| Compound | Symmetry | Case | Theory | Remark | Maximum zone-center phonon frequency (no LO-TO splitting) [cm^-1] | lab value |
|---|---|---|---|---|---|---|
| CuIn₄AlSe₈ | P4̄2m, No. 111 | - | r²SCAN | without LO-TO splitting | 362 | - |
| MgSiAs2 | Pna21 | - | r²SCAN | without LO-TO splitting | 406 | - |
| chalcopyrite cadmium germanium diphosphide | I4̄2d, No. 122 | biaxially strained by +0.5% in the (001) plane | HSE | without LO-TO splitting | 391 | - |
| Ca₄N₂HCl | R3̄m, No. 166 | - | GGA-PBEsol | without LO-TO splitting | 806 | - |
| Na₂TiO₃ | C2/c, No. 15 | - | r²SCAN+D3(BJ) | without LO-TO splitting | 806 | - |
| In₂SnTe | I4̄2d, No. 122 | - | SevenNet-0 (machine-learned potential) | without LO-TO splitting | 173 | - |
| NbAs2 | C2/m | -3% biaxial strain in the (100) plane | PET-OMat-S (machine-learned potential) | without LO-TO splitting | 278 | unstrained NbAs2 (monoclinic, C2/m): highest zone-centre phonon = 300 cm⁻¹ (single crystal, 10 K, polarized Raman scattering) |
| MgPb₂SnTe₄ | C2/m, No. 12 | 3 GPa | GGA-PBEsol | without LO-TO splitting | 200 | - |
| La₂BiO₂ | I4/mmm, No. 139 | biaxially strained by -1.6% in the (001) plane | r²SCAN | without LO-TO splitting | 450 | - |
| Ga₆AlP₃Bi₄ | R3m, No. 160 | - | GGA-PBEsol | without LO-TO splitting | 344 | - |
| Be₂Zn₃S₄Te | R3m, No. 160 | - | r²SCAN | without LO-TO splitting | 612 | - |
| TiRh7 | Fm-3m | +2% biaxial strain in the (001) plane | HSE | without LO-TO splitting | 252 | - |
| Ag₂HgGeS₄ | I4̄2m, No. 121 | biaxially strained by -3% in the (001) plane | r²SCAN | without LO-TO splitting | 387 | - |
| SiC | Cmmm | at 3 GPa | PBEsol+D3(BJ) | doubtful: the k-mesh, or the interpolation on it, may be too coarse; without LO-TO splitting | 1463 | SiC (3-layer polytype, F-43m) at ambient pressure: highest zone-centre phonon = 795 cm⁻¹ (Raman) |
| HgTe | F-43m | +2% uniaxial strain along [111] | PET-OMAD-S+D3(BJ) (machine-learned potential) | without LO-TO splitting | 120 | HgTe (zinc blende, F-43m): highest zone-centre phonon = 116 cm⁻¹ (film, 1.5 K, resonant Raman scattering) |
| Fe2Pt3Co | C2/m | - | EAM (force field) | without LO-TO splitting | 238 | - |
| Ti₃Mo₂Si₂C₇ | R3m, No. 160 | biaxially strained by -0.75% in the (0001) plane | r²SCAN | without LO-TO splitting | 816 | - |
| YGa₂Si₂ | P3̄m1, No. 164 | - | HSE | without LO-TO splitting | 328 | - |
| MgZn₄S₅ | R3m, No. 160 | keeping the MgCd₄S₅ lattice | r²SCAN | without LO-TO splitting | 312 | - |
| BaHSCl | P6₃mc, No. 186 | - | r²SCAN+D3(BJ)-ATM | without LO-TO splitting | 2712 | - |
| BeMg₄SSe₄ | R3m, No. 160 | - | GGA-PBEsol | without LO-TO splitting | 524 | - |
| sodium metaborate | Cmc2₁, No. 36 | - | PET-OMat-S+D3(BJ) (machine-learned potential) | doubtful: it relaxed to a cell whose proportions differ from the given one's by over 8%; without LO-TO splitting | 1436 | - |
| NaInSTe | Cc, No. 9 | keeping the NaGaSTe lattice | r²SCAN | without LO-TO splitting | 347 | - |
| Re₄S₄Te₃Se | R3m, No. 160 | biaxially strained by +1% in the (0001) plane | r²SCAN | without LO-TO splitting | 456 | - |